First-principles data

compound, space group, case, theory, remark, result, expt.
Zr4MoIn3, P4/mmm, "neutral Mo-on-Zr antisite (12-fold site), 32-atom cell, from the pure elements", PET-MAD-S 1.6 (machine-learned potential), -, formation energy 2.09 eV, -
Zr3RhPd2Al3, P-62m, "(10-10) slab, 6.2 Å thick", HSE06 hybrid DFT, doubtful, DOS within ~0.2 eV of EF 0.705 states/eV per atom, -
Ti2CoCu3Al2, Pm, -, r2SCAN meta-GGA, -, a-axis length 5.663 Å; unit-cell edge length b 3.233 Å; c-axis lattice parameter 5.844 Å, -
In2AlN2P, Imm2, -, PET-OMAD-S (machine-learned potential), -, E_f -0.02 eV/atom, -
Mg3HgZn2Te6, P3m1, "neutral Te vacancy (V_Te) (site 3 of 6), calculated in a cell of 36 atoms", HSE06 hybrid DFT, -, theoretical max. energy gap near EF 1.379 eV; theoretical energy gap between occupied and unoccupied states 1.379 eV, -
LiFeAl2O6, C2/m, "(010) slab, 12.6 Å thick", HSE06 hybrid DFT, not the ground state, average nearest-neighbor distance ⟨dNN⟩ 1.847 Å; slab thickness d between the centres of the outermost atoms 11.11 Å; minimum distance between any two atoms 1.757 Å, -
CaPb4TeSe4, I4/m, -, GFN1-xTB (tight binding), -, cell volume per atom 25.9 Å^3/atom, -
MgLaCuZn, F-43m, -, HSE06 hybrid DFT, -, DOS within ~0.4 eV of EF 0.466 states/eV per atom, -
Nb8V, I4/mmm, "neutral Nb vacancy (Vac_Nb) (14-fold site), V-rich case, periodic cell with 27 atoms", PET-OMat-S (machine-learned potential), -, formation energy 2.80 eV, -
CaInAs, P4/nmm, -, r2SCAN meta-GGA, -, cell volume per atom 27.3 Å^3/atom, -
Ga8P5Sb3, R3, "neutral Ga vacancy (next to 2 P and 2 Sb), 32-atom cell, from the pure elements", GGA-PBEsol, -, formation energy 1.53 eV, -
Y3ScAg2, P4/mmm, "(101) slab, 10.2 Å thick", r2SCAN+D3(BJ)-ATM, -, theoretical energy gap 0.00 eV, -
Mg2Pd5Au5, C2/m, -, vdW-DF-C09, doubtful: it includes the strain energy of another functional's geometry, E_f -0.36 eV/atom, -
Y4Rh2Au, R-3m, "(10-11) slab, 4.1 Å thick", GGA-PBEsol, -, theoretical energy gap 0.00 eV, -
RhPt3Sb8, R-3, "(0001) slab, 3.7 Å thick", PET-OMat-S (machine-learned potential), -, specific surface energy 0.52 J/m^2, -
HfTi3CrC5, R3m, "neutral antisite Hf on the Cr sublattice (Hf_Cr), calculated in a cell of 40 atoms", GGA-PBEsol, -, DOS within ~0.4 eV of EF 0.284 states/eV per atom, -
ScAs, -, "(001) surface slab, t ≈ 14 Å, outermost Sc atoms replaced with Y", GGA-PBEsol, -, theoretical energy gap 0.00 eV, -
NbPd2, Immm, "(010) surface, 7.8 Å film", TASK, -, electron work function 3.80 eV, -
Rb2HfCl6, -, "(10-11) surface slab, t_film ≈ 12 Å, surface ∥ parent {111}_cubic", HSE06 hybrid DFT, -, ionisation energy 7.84 eV, -
pyrite NaO2, -, -, GGA-PBEsol, -, cell volume per atom 13.4 Å^3/atom, NaO2 (Pnnm): volume = 13.53 Å³/atom (diffraction)
Fr2WOCl5, I4mm, "S-on-O substitution (S_O), on 1 of 4 sublattice sites", MN15-L, -, DOS within ~0.4 eV of EF 0.313 states/eV per atom, -
Ga7BAs4Sb4, Amm2, "Zn-on-Ga substitution (Zn_Ga) (site 3 of 5), on 1 of 14 sublattice sites", r2SCAN meta-GGA, -, energy of substitution 0.35 eV, -
A15 Cr3Rh, -, "Cu-on-Rh substitution (Cu_Rh), on 1 of 8 sublattice sites", HSE06 hybrid DFT, -, DOS within ~0.4 eV of EF 0.820 states/eV per atom, -
Fe2Co3Pt3Ni4, P-1, -, HSE06 hybrid DFT, -, DOS within ~0.4 eV of EF 0.337 states/eV per atom; spin polarization near EF -32.86 %; largest local spin magnetic moment μ_spin 3.451 μB, -
Rh3BSn, I4/mcm, -, PET-OMAD-S (machine-learned potential), -, bulk modulus K 210 GPa, -
scheelite-type YVO4, -, "Te-on-vanadium substitution (Te_V), on 1 of 4 sublattice sites", revTPSS, -, total spin magnetic moment of the cell 1 μB; largest local spin magnetic moment μ_spin 0.195 μB, -
TiNbMo, P3m1, "Ta-on-Mo substitution (Ta_Mo), on 1 of 9 sublattice sites", vdW-DF2, -, DOS within ~0.4 eV of EF 1.202 states/eV per atom, -
TiSe2, -, "(001) film, about 8 Å thick, with S for the outermost Se", GGA-PBEsol, -, average nearest-neighbor distance ⟨dNN⟩ 2.354 Å; z_max − z_min of the atomic positions 5.063 Å; dNN between a substituted site and the rest of the film 2.307 Å, -
Lu2BiO2, I4/mmm, "(101) slab, 3.6 Å thick", r2SCAN meta-GGA, -, average nearest-neighbor distance ⟨dNN⟩ 2.290 Å; slab thickness d between the centres of the outermost atoms 2.048 Å; minimum distance between any two atoms 2.080 Å, -
BiSb3Se4Te2, Cm, "sheet, 1 layer", HSE06+D3, -, average nearest-neighbor distance ⟨dNN⟩ 2.780 Å; z_max − z_min of the atomic positions 7.270 Å; a-axis length 4.093 Å; unit-cell edge length b 7.176 Å, -
TaW2Mo3C3, Cm, -, GGA-PBEsol, -, DOS within ~0.4 eV of EF 0.458 states/eV per atom, -
orthorhombic BaSi2, -, "Ag-on-Si substitution (Ag_Si) (site 2 of 3), on 1 of 16 sublattice sites", HISS, doubtful: the cell isn't fully relaxed, theoretical max. energy gap near EF 0.267 eV; theoretical energy gap between occupied and unoccupied states 0.000 eV; total spin magnetic moment of the cell 1 μB; largest local spin magnetic moment μ_spin 0.106 μB, "undoped BaSi2 (orthorhombic BaSi2 type, Pnma): band gap = 1.3 eV (300 K, indirect)"